| Crystal | Symmetry | System | Theory | Remark | Result | measured |
|---|---|---|---|---|---|---|
| Te | Cmmm | - | LDA | - | theoretical VBM–CBM gap 0.00 eV | Te (hexagonal, P3121): band gap = 0.34 eV |
| orthorhombic CuAl7 | No. 47 | - | MACE-MPA-0 (machine-learned potential) | - | volume per atom 15.8 Å3/atom | - |
| trigonal Re2SSe3 | No. 156 | - | rev-vdW-DF2 | - | N(E) within ~0.2 eV of E_F 0.767 states/eV per atom | - |
| trigonal Ag2ZnGeH8 | No. 156 | - | r²SCAN | - | N(E) within ~0.4 eV of E_F 0.096 states/eV per atom | - |
| K2ThF6 | P-62m | - | PBEsol | - | formation energy per atom -3.62 eV per atom | - |
| MoS2 | - | sheet, -0.8% biaxial strain in its plane | REBO (force field) | - | lowest Γ-point phonon frequency excluding acoustic modes (imaginary reported as negative) 282.7 1/cm | - |
| monoclinic Hf5NbC6 | No. 12 | biaxial ε_∥ = -2%, (001) plane | r²SCAN | - | longest C bond length in the first coordination shell 2.308 angstrom; (001) out-of-plane strain 0.986 % | - |
| tetragonal Cu2GaAlSe4 | No. 82 | uniaxial strain ε = +1.5% along [100] | PBEsol | - | c 10.99 angstrom; density 5.208 g/cm^3; nearest-neighbor distance averaged over all atoms 2.401 angstrom; d_min(Cu–first shell) 2.392 angstrom; longest Cu bond length in the first coordination shell 2.394 angstrom; average Poisson strain -0.566 % | - |
| Zn2AsBr | P2 | - | PBE+D3(BJ) | doubtful | conduction-band effective mass 0.43 m_0 | - |
| rhombohedral Au3AsS3 | No. 161 | - | PBEsol | - | theoretical VBM–CBM gap 1.18 eV | - |
| trigonal In2GaSb3 | No. 156 | - | PBE | - | N(E) within ~0.2 eV of E_F 0.029 states/eV per atom | - |
| hexagonal AuAlTe2 | No. 187 | - | PBE+D3(BJ) | - | N(E) within ~0.4 eV of E_F 0.604 states/eV per atom | - |
| rhombohedral Fe2Co4InGe | No. 166 | - | PBE | - | density 8.812 g/cm^3; nearest-neighbor distance averaged over all atoms 2.448 angstrom; lattice parameter a 4.137 angstrom; c 20.40 angstrom; average nearest-neighbor distance at the 8-coordinate Ge site 2.480 angstrom | - |
| Re4S5Se3 | Pm | -3% biaxial strain in the (001) plane | PBE+D3(BJ) | - | volume per atom 17.6 Å3/atom | - |
| orthorhombic In3PSb2 | No. 44 | - | PBEsol | - | density 5.478 g/cm^3; nearest-neighbor distance averaged over all atoms 2.643 angstrom; lattice parameter a 4.458 angstrom; b-axis length 13.38 angstrom; c 6.290 angstrom; average nearest-neighbor distance at the 4-coordinate In site 2.733 angstrom | - |
| hexagonal ThMn2 | No. 194 | non-spin-polarized | PBEsol | - | theoretical VBM–CBM gap 0.00 eV | - |
| trigonal In3GaTeSe3 | No. 156 | biaxially strained by +2.4% in the (0001) plane, cell otherwise fixed | PET-OMat-S+D3(BJ) (machine-learned potential) | - | strain energy 8.795 meV atom⁻¹; half-trace of the in-plane stress tensor (compression negative) 1.889 GPa | - |
| orthorhombic V12AlSn3 | No. 47 | biaxial ε_∥ = +1.5%, (100) plane | r²SCAN | - | volume per atom 14.9 Å3/atom | - |
| cubic elemental iron | No. 229 | biaxially strained by +1.6% in the (001) plane, cell otherwise fixed | WC | - | N(E) within ~0.2 eV of E_F 0.936 states/eV per atom; mean Fermi speed 4.276 10⁵ m/s; near-E_F spin polarization 42.55 %; maximum site-projected spin moment 2.078 Bohr magnetons | unstrained Fe (bcc, Im-3m): ordered moment = 2.22 μB (for Fe, polarised neutron diffraction) |
| tetragonal Bi2TiAlO6 | No. 123 | - | r²SCAN | - | density 8.527 g/cm^3; nearest-neighbor distance averaged over all atoms 2.071 angstrom; lattice parameter a 5.432 angstrom; c 3.885 angstrom; average nearest-neighbor distance at the 6-coordinate Ti site 1.948 angstrom | - |
| Zr5CuSn3 | P63/mcm | - | r²SCAN+rVV10 | - | N(E) within ~0.4 eV of E_F 0.739 states/eV per atom | - |
| monoclinic InCu7O4 | No. 12 | biaxially strained by +3.6% in the (001) plane, cell otherwise fixed | PBE | - | directional harmonic mean hole mass ⟨1/m_h*⟩⁻¹ 1.651 m_0 | - |
| tetragonal HfZrGe2O8 | No. 119 | - | PBEsol | - | conduction-band effective mass 0.49 m_0 | - |
| rhombohedral MgCdSe2 | No. 160 | - | PBEsol+D3 | - | volume per atom 26.9 Å3/atom | - |
| orthorhombic Ta2W2GeSi7 | No. 44 | - | PBE | - | formation energy per atom -0.32 eV per atom | - |
| orthorhombic GeSiO3 | No. 38 | - | SevenNet-0 (machine-learned potential) | - | lowest Γ-point phonon frequency excluding acoustic modes (imaginary reported as negative) -94.82 1/cm | - |
| gallium(III) antimonide | - | - | r²SCAN | - | volume per atom 28.8 Å3/atom | - |
| ferroselite (iron diselenide) | - | uniaxial strain ε = -1.2% along [010] | PBE | doubtful | lattice parameter a 4.812 angstrom; b-axis length 5.706 angstrom; c 3.604 angstrom; density 7.176 g/cm^3; nearest-neighbor distance averaged over all atoms 2.348 angstrom; d_min(Fe–first shell) 2.348 angstrom | FeSe2 (Pnnm): a = 4.8, b = 5.782, c = 3.583 Å (diffraction, on the paper's own axes); unstrained FeSe2 (Pnnm): density = 7.134 g/cm³ (300 K) |
| cubic HfCr3N4 | No. 221 | - | r²SCAN | not the ground state | total magnetic moment per atom 1.09 μB per atom | - |
| monoclinic ScTi4TaGa8 | No. 12 | - | PET-MAD-S 1.6 (machine-learned potential) | - | lowest Γ-point phonon frequency excluding acoustic modes (imaginary reported as negative) 44.01 1/cm | - |
| hexagonal Nb6AlSiC4 | No. 187 | - | PET-MAD-S 1.6 (machine-learned potential) | - | bulk modulus K 202 GPa | - |
| Ga2AlN3 | P63mc | +3.38% shear strain between [0001] and [11-20] | PBEsol | - | directional harmonic mean hole mass ⟨1/m_h*⟩⁻¹ 0.546 m_0; strain energy 3.780 meV atom⁻¹; shearing stress (τ) 3.230 GPa | - |